{"compound": "Al2SeS", "system": "sheet", "method": "DFT (PBE)", "remark": "doubtful", "hole effective mass (harmonic mean over directions) [m₀]": 2.998}
{"compound": "Hg2PbP2", "space_group": "P-4m2, tetragonal", "method": "DFT (LDA)", "volume [Å³ per atom]": 22}
{"compound": "Y2RhZn", "space_group": "P4/mmm, tetragonal", "system": "ε_biax = +1.5% in the (001) plane", "method": "MACE-MPA-0 (machine-learned potential)", "lowest Γ-point phonon frequency excluding acoustic modes (imaginary reported as negative) [cm-1]": 74.99}
{"compound": "Nb4CN3", "space_group": "Cmmm, orthorhombic", "method": "DFT (PBEsol)", "volume [Å³ per atom]": 11}
{"compound": "MnPdAgIn", "space_group": "F-43m, cubic", "method": "revPBE", "volume [Å³ per atom]": 18}
{"compound": "TiSiO4", "space_group": "Cmmm", "system": "-0.75% biaxial strain in the (010) plane", "method": "DFT (PBEsol)", "maximum first-shell bond length around titanium [Å]": 1.994, "strain along the (010) plane normal [%]": 0.147}
{"compound": "Nb", "space_group": "Im-3m", "method": "DFT (PBEsol)", "volume [Å³ per atom]": 18, "experiment": "volume = 18.07 Å³/atom (diffraction)"}
{"compound": "ordered Ge0.25Si0.75C", "space_group": "P3m1, trigonal", "system": "ε_biax = -1.5% in the (0001) plane", "method": "DFT (PBEsol)", "elastic strain energy [meV/atom]": 9.124, "direction-averaged in-plane stress σ_ip (positive for tension) [GPa]": -9.100}
{"compound": "SnGeSb4Te8", "space_group": "P2/m, monoclinic", "method": "rSCAN", "remark": "doubtful: it includes the strain energy of another functional's geometry", "enthalpy of formation [eV/atom]": 0.0}
{"compound": "ScBN2", "space_group": "P3m1, trigonal", "method": "DFT (PBEsol)", "lowest Γ-point phonon frequency excluding acoustic modes (imaginary reported as negative) [cm-1]": 162.7, "orientationally averaged electronic relative permittivity ε_r,∞": 7.803}
{"compound": "ZnSnF6", "space_group": "Pm, monoclinic", "system": "ε_biax = -1.5% in the (100) plane", "method": "r2SCAN+rVV10", "volume [Å³ per atom]": 12, "experiment": "unstrained ZnSnF6 (R-3): volume = 13.55 Å³/atom (diffraction)"}
{"compound": "Mg2SnSe3", "space_group": "Immm", "method": "DFT (PBEsol)", "crystallographic density D_x [g cm⁻³]": 4.945, "average nearest-neighbor distance [Å]": 2.747, "lattice parameter a [Å]": 3.964, "lattice parameter b [Å]": 5.717, "cell length c [Å]": 11.98, "mean distance between the selenium site and the 6 closest atoms [Å]": 2.831}
{"compound": "NaLiAs2Se4", "space_group": "Cm, monoclinic", "system": "+1% uniaxial strain parallel to [010]", "method": "hybrid DFT (HSE06)", "calculated E_gap [eV]": 0.9}
{"compound": "TaMoSn2S8", "space_group": "Pmm2, orthorhombic", "method": "DFT (LDA)", "electronic density of states near the Fermi level (within about 0.4 eV) [states/eV per atom]": 0.418}
{"compound": "PtNiSi4", "space_group": "R-3m", "method": "LAK", "electronic density of states near the Fermi level (within about 0.2 eV) [states/eV per atom]": 0.298}
{"compound": "Al5InN6", "space_group": "C2/m, monoclinic", "method": "DFT (LDA)", "enthalpy of formation [eV/atom]": -1.3}